- tetragonal ordered AgI0.75Br0.25 [I-42m]: MGGAC mh* (harmonic average over directions) 0.622 mₑ
- PbTe3 [P4/mmm]: r2SCAN+SOC (remark: doubtful) near-Fermi-level density of states (DOS, window half-width ≈ 0.2 eV) 0.451 states/eV per atom
- trigonal Ca2 Li3 [P-3m1]: r2SCAN+SOC near-Fermi-level density of states (DOS, window half-width ≈ 0.2 eV) 0.770 states/eV per atom
- hexagonal C1 Ge1 Si2 [P6_3mc], biaxial ε∥ = -2.25%, (0001) plane: r2SCAN+D3(BJ) average volume per atom 14.5 Å³/atom
- orthorhombic Pd5 Ta1 [Cmmm], biaxial ε∥ = +2.4%, (010) plane: MACE-MPA-0 (machine-learned potential) average volume per atom 15.8 Å³/atom
- tetragonal B3 N2 P1 [I-4m2], external pressure of 6 GPa: HSE06 hybrid DFT computed Eg 2.36 eV
- orthorhombic ordered Sn1.5Ge0.5C [Imm2]: r2SCAN meta-GGA ΔEf 0.64 eV per atom
- KSiO2H [Cmcm]: GGA-PBEsol computed Eg 4.44 eV
- rhombohedral Ag2 Cl6 Cs1 Y1 [R-3]: HSE06 hybrid DFT average volume per atom 34.4 Å³/atom
- tetragonal Cl1 I1 O2 Sc2 [P4mm]: HSE12s computed direct band gap 3.945 eV
- ZnAlAsTe [R3m]: GGA-PBEsol conduction-band effective mass 0.10 mₑ
- trigonal Mo3 S4 Se2 [P3m1]: r2SCAN+rVV10 ΔEf -0.68 eV per atom
- cubic ordered ScSb0.25As0.75 [Pm-3m]: PET-OMAD-S (machine-learned potential) isotropic shear modulus μ (Hill approximation) 44.06 GPa, aggregate Young's modulus Y (VRH) 111.6 GPa, highest Γ-point phonon frequency of the simulation cell 291.1 1/cm, ΔE_mix vs. Fm-3m ScSb and Fm-3m ScAs 49.45 meV/atom, ν (Hill average) 0.267, longitudinal acoustic velocity (polycrystalline average) 5.172 km s⁻¹
- orthorhombic Al1 As3 B1 Ga1 [Imm2]: HSEsol average volume per atom 19.2 Å³/atom
- coesite (SiO2), biaxial ε∥ = +0.5%, (010) plane: vdW-DF3-opt1 average volume per atom 11.6 Å³/atom; vs experiment: unstrained SiO2 (C2/c): volume = 11.38 Å³/atom (diffraction)
- triclinic Ag4 S5 Se3 Si2 Zn2 [P1], under uniaxial strain of +4.5% in the [100] direction, other dimensions fixed: GW (G0W0@r2SCAN) computed Eg 2.33 eV
- orthorhombic Ir1 Si1 Y2 [Amm2], under uniaxial strain of +2% in the [001] direction, other dimensions fixed: r2SCAN+SOC near-Fermi-level density of states (DOS, window half-width ≈ 0.2 eV) 0.626 states/eV per atom, ⟨vF⟩ 3.097 10⁵ m/s, strain energy per atom 3.534 meV/atom, σ_uniaxial (tensile > 0) 2.492 GPa
- hexagonal Li1 O1 [P-6m2], external pressure of 8 GPa: GGA-PBEsol (remark: doubtful) average lattice thermal conductivity at room temperature 11.40 W m⁻¹ K⁻¹, c-axis component of the lattice thermal conductivity tensor at room temperature 13.03 W m⁻¹ K⁻¹, isotopically pure lattice thermal conductivity κ_pure at room temperature, averaged over x, y and z 11.50 W m⁻¹ K⁻¹
- cubic Mo1 Nb2 Pt1 [Fm-3m]: GGA-PBEsol (remark: without LO-TO splitting) maximum zone-center phonon frequency (no LO-TO splitting) 209 1/cm
- orthorhombic Mo1 N2 Ti2 V1 [Imm2], -1% uniaxial deformation along [001]: MACE-MPA-0 (machine-learned potential) lowest zone-center optical phonon frequency (negative if imaginary) 139.9 1/cm
- hexagonal Te2 V1 [P-6m2]: r2SCAN+rVV10 average volume per atom 27.0 Å³/atom; vs experiment: Te2 V1 (C2/m): volume = 24.47 Å³/atom (diffraction)
- tetragonal Ag2 Gd3 Ni1 [P4/mmm]: HSE06 hybrid DFT average volume per atom 23.2 Å³/atom
- orthorhombic Cd1 S1 Se1 Zn1 [Pmc2_1]: r2SCAN meta-GGA εs 9.3
- rhombohedral Ca2 Ni1 Rh3 [R-3m]: HSE06 hybrid DFT ΔEf -0.39 eV per atom